First-principles data

Crystal	Symmetry	Case	measured	Method	Remark	Result
open-framework Si (Si24)	#63	-	density 2.163 g/cm³ (Si24), a = 3.815, b = 10.684, c = 12.628 Å (single crystal, 100 K, single-crystal X-ray diffraction, on the paper's own axes)	DFT (PBE)	-	mass density 2.122 g/cm3; nearest-neighbor distance averaged over all atoms 2.353 Å; unit-cell edge length a 3.851 Å; unit-cell parameter b 10.75 Å; c lattice constant 12.75 Å; shortest Si nearest-neighbor distance 2.348 Å
CaCo₂Se₄	#227	-	-	r2SCAN meta-GGA	-	mass density 5.218 g/cm3; nearest-neighbor distance averaged over all atoms 2.486 Å; unit-cell edge length a 10.65 Å; average distance from the Se site to its 4 nearest neighbors 2.515 Å
LiSbTe₂	#58	-	-	DFT (PBEsol)	-	mass density 5.714 g/cm3; nearest-neighbor distance averaged over all atoms 3.016 Å
NaCuTe	#129	-	a = 4.38, c = 7.11 Å (diffraction)	DFT (PBEsol)	-	mass density 5.379 g/cm3; nearest-neighbor distance averaged over all atoms 2.827 Å; unit-cell edge length a 4.324 Å; c lattice constant 7.070 Å; average distance from the Te site to its 4 nearest neighbors 2.666 Å
ZnTe	#216	+1% biaxial strain in the (001) plane	unstrained ZnTe (F-43m): density 5.636 g/cm³ (300 K)	DFT (PBEsol)	-	mass density 5.699 g/cm3; nearest-neighbor distance averaged over all atoms 2.634 Å; minimum distance from Te to its nearest neighbors 2.634 Å; maximum first-shell Te–neighbour separation r_max 2.634 Å; strain component in the direction normal to (001) -1.149 %
RePdAgIn	#216	-	-	DFT (PBEsol)	-	mass density 12.94 g/cm3; nearest-neighbor distance averaged over all atoms 2.780 Å; unit-cell edge length a 6.420 Å; average distance from the Re site to its 8 nearest neighbors 2.780 Å
CdSnO2	Pm	-	-	PBE+D3(BJ)	-	mass density 6.390 g/cm3; nearest-neighbor distance averaged over all atoms 2.140 Å; unit-cell edge length a 5.098 Å; unit-cell parameter b 3.487 Å; c lattice constant 11.55 Å; lattice parameter β (conventional cell) 92.21 °
Ba₂LaAg₃O₆	#123	-	-	DFT (PBEsol)	-	mass density 6.688 g/cm3; nearest-neighbor distance averaged over all atoms 2.229 Å; unit-cell edge length a 4.093 Å; c lattice constant 12.35 Å; average distance from the La site to its 8 nearest neighbors 2.549 Å
HfZr₂S₆	#71	-	-	DFT-LDA	-	mass density 5.302 g/cm3; nearest-neighbor distance averaged over all atoms 2.645 Å; unit-cell edge length a 4.344 Å; unit-cell parameter b 6.133 Å; c lattice constant 13.01 Å; average distance from the S site to its 4 nearest neighbors 2.657 Å
NaTaSe₃	#161	-	-	DFT (PBEsol)	-	mass density 6.151 g/cm3; nearest-neighbor distance averaged over all atoms 2.529 Å; unit-cell edge length a 6.957 Å; c lattice constant 17.03 Å; average distance from the Se site to its 2 nearest neighbors 2.561 Å
zinc-blende GeC	-	-	-	PBE+D3(BJ)	-	mass density 5.828 g/cm3; nearest-neighbor distance averaged over all atoms 1.986 Å; unit-cell edge length a 4.586 Å; shortest Ge nearest-neighbor distance 1.986 Å
Hf2Ta3CrC6	Cm	-	-	DFT (PBE)	-	mass density 12.49 g/cm3; nearest-neighbor distance averaged over all atoms 2.202 Å; unit-cell edge length a 13.81 Å; unit-cell parameter b 3.193 Å; c lattice constant 6.342 Å; lattice parameter β (conventional cell) 103.3 °
L12 PtNi₃	-	-	a = 3.646 Å (295 K)	DFT (PBE)	-	mass density 12.62 g/cm3; nearest-neighbor distance averaged over all atoms 2.584 Å; unit-cell edge length a 3.655 Å; average distance from the Ni site to its 12 nearest neighbors 2.584 Å
TiSTe	#156	-	-	rVV10	-	mass density 4.806 g/cm3; nearest-neighbor distance averaged over all atoms 2.560 Å; unit-cell edge length a 3.623 Å; c lattice constant 6.309 Å; average distance from the Ti site to its 3 nearest neighbors 2.425 Å
NbWS₂Se₂	#187	-	-	PBE+D3(BJ)	-	mass density 7.216 g/cm3; nearest-neighbor distance averaged over all atoms 2.499 Å; unit-cell edge length a 3.288 Å; c lattice constant 12.26 Å; average distance from the Nb site to its 6 nearest neighbors 2.462 Å
Cs₂LiYF₆	#225	-	-	DFT-LDA	-	mass density 5.063 g/cm3; nearest-neighbor distance averaged over all atoms 2.301 Å; unit-cell edge length a 8.545 Å; average distance from the Li site to its 6 nearest neighbors 2.116 Å
Mg₅Zn₂S₇	#71	-	-	r2SCAN meta-GGA	-	mass density 3.296 g/cm3; nearest-neighbor distance averaged over all atoms 2.565 Å; unit-cell edge length a 3.647 Å; unit-cell parameter b 5.162 Å; c lattice constant 25.51 Å; average distance from the S site to its 6 nearest neighbors 2.579 Å
CsCuCl₂	#63	-	-	DFT (PBE)	-	mass density 3.891 g/cm3; nearest-neighbor distance averaged over all atoms 2.593 Å; unit-cell edge length a 4.147 Å; unit-cell parameter b 18.34 Å; c lattice constant 6.001 Å; average distance from the Cu site to its 5 nearest neighbors 2.644 Å
WTaP₂I₂	#187	-	-	rev-vdW-DF2	-	mass density 8.848 g/cm3; nearest-neighbor distance averaged over all atoms 2.667 Å; unit-cell edge length a 3.428 Å; c lattice constant 12.55 Å; average distance from the Ta site to its 6 nearest neighbors 2.509 Å
ordered Ge₀.₇₅Sn₀.₂₅	#156	-	-	DFT (PBE)	-	mass density 5.183 g/cm3; nearest-neighbor distance averaged over all atoms 2.568 Å; unit-cell edge length a 4.208 Å; c lattice constant 14.07 Å; average distance from the Sn site to its 4 nearest neighbors 2.742 Å
MgGeSi₂P₄	#82	-	-	DFT (PBE)	-	mass density 2.741 g/cm3; nearest-neighbor distance averaged over all atoms 2.340 Å; unit-cell edge length a 5.897 Å; c lattice constant 9.648 Å; average distance from the P site to its 2 nearest neighbors 2.266 Å
Ni₂AuInSb	#156	-	-	DFT (PBEsol)	-	mass density 10.95 g/cm3; nearest-neighbor distance averaged over all atoms 2.578 Å; unit-cell edge length a 4.230 Å; c lattice constant 5.389 Å; average distance from the Au site to its 11 nearest neighbors 2.846 Å
ScRe5Sn2C2	I4/mmm	-	-	DFT (PBE)	-	mass density 13.83 g/cm3; nearest-neighbor distance averaged over all atoms 2.264 Å; unit-cell edge length a 5.868 Å; c lattice constant 8.629 Å; average distance from the Re site to its 2 nearest neighbors 2.077 Å
In2TeSe	R3m	-	-	PBE+D3(BJ)	doubtful	mass density 5.679 g/cm3